Computed values

SnSi9Ge2 (Fmm2) | PET-MAD-S 1.6 (machine-learned potential) | average volume per atom 22.8 Å³ per atom
L10 CoNi | DFT-PBEsol | average volume per atom 10.4 Å³ per atom
Fe3 Mn1 (Pm-3m) | DFT (LDA) (remark: doubtful) | average volume per atom 9.7 Å³ per atom
Ge3 Mo1 Si3 W2 (C2) | PET-MAD-S 1.6 (machine-learned potential) | average volume per atom 14.1 Å³ per atom
Si3 Sn1 (Cmcm) | DFT-PBEsol | average volume per atom 23.3 Å³ per atom
indium metal (P63/mmc) | MACE-MPA-0 (machine-learned potential) | average volume per atom 27.4 Å³ per atom [experimental value: In (I4/mmm): volume 25.49 Å³/atom (diffraction)]
Al4 As3 P1 (P-43m) | GFN1-xTB (tight binding) | average volume per atom 21.5 Å³ per atom
NbSnS4 (P2/m) | rev-vdW-DF2 | average volume per atom 22.0 Å³ per atom
Co1 Fe2 (Fmmm) | PET-OMat-S (machine-learned potential) | average volume per atom 11.5 Å³ per atom
Cr1 Mo2 O12 W1 (P4) | MACE-MPA-0 (machine-learned potential) | average volume per atom 14.1 Å³ per atom
Sc2Ni2Sn (P4/mbm) | PET-MAD-S 1.6 (machine-learned potential) | average volume per atom 16.8 Å³ per atom [experimental value: volume 17.00 Å³/atom (diffraction)]
manganese monophosphide (Pnma) | SevenNet-l3i5 (machine-learned potential) | average volume per atom 12.0 Å³ per atom [experimental value: volume 12.34 Å³/atom (diffraction)]
Hf2 Se3 Te3 Zr1 (Cm) | PBE+D3(BJ) | average volume per atom 26.8 Å³ per atom
chalcopyrite CGSe | CHGNet 0.3.0 (machine-learned potential) | average volume per atom 22.6 Å³ per atom [experimental value: volume 21.76 Å³/atom (293 K, diffraction)]
CsCl-type CsBr (Pm-3m) | SevenNet-l3i5 (machine-learned potential) | average volume per atom 42.4 Å³ per atom
InGaS2 (R3m) | PBE+D3(BJ) | average volume per atom 23.7 Å³ per atom
Cd1 La2 Pd2 (P4/mbm) | DFT-PBEsol | average volume per atom 23.7 Å³ per atom
O4 Si1 W1 (I41md) | DFT-r2SCAN | average volume per atom 9.4 Å³ per atom
Ge1 Pd1 Ti1 (P-62m) | DFT-PBEsol | average volume per atom 15.2 Å³ per atom [experimental value: volume 15.52 Å³/atom (293 K, diffraction)]
Pt1 S4 Sn1 (P2/m) | MACE-MPA-0+D3(BJ) (machine-learned potential) | average volume per atom 20.5 Å³ per atom
Ge1 O8 Si2 Sn1 (Pm) | SevenNet-l3i5+D3(BJ) (machine-learned potential) | average volume per atom 9.3 Å³ per atom
FeOCl-type titanium nitride bromide | PBE+D3(BJ) | average volume per atom 18.1 Å³ per atom [experimental value: volume 18.26 Å³/atom (diffraction)]
cubic barium metatitanate | PET-OMAD-S+D3(BJ) (machine-learned potential) | average volume per atom 12.3 Å³ per atom [experimental value: volume 12.89 Å³/atom (diffraction)]
D022 NbGa3 | DFT-PBEsol | average volume per atom 15.5 Å³ per atom [experimental value: volume 15.65 Å³/atom (293 K, diffraction)]
LiMoC2 (R-3m) | PET-OMAD-S (machine-learned potential) | average volume per atom 10.1 Å³ per atom
CdHg5S6 (Pm) | Stillinger-Weber (force field) | average volume per atom 25.1 Å³ per atom
Al1 Ga1 In1 N3 (Cc) | SevenNet-0 (machine-learned potential) | average volume per atom 12.6 Å³ per atom
potassium metaniobate (P4mm) | DFT-r2SCAN | average volume per atom 13.0 Å³ per atom [experimental value: volume 12.98 Å³/atom (diffraction)]
Ag1 Au2 (Immm) | DFT-PBEsol | average volume per atom 16.8 Å³ per atom
Cr3Si (Pm-3n) | SevenNet-0 (machine-learned potential) | average volume per atom 11.5 Å³ per atom [experimental value: volume 11.81 Å³/atom (diffraction)]
vanadium aluminium carbide MAX phase | DFT-PBEsol | average volume per atom 11.7 Å³ per atom
Ag1 Co2 Na1 O4 (P-1) | DFT-PBEsol (remark: doubtful: it relaxed to a cell whose proportions differ from the given one's by over 8%) | average volume per atom 9.8 Å³ per atom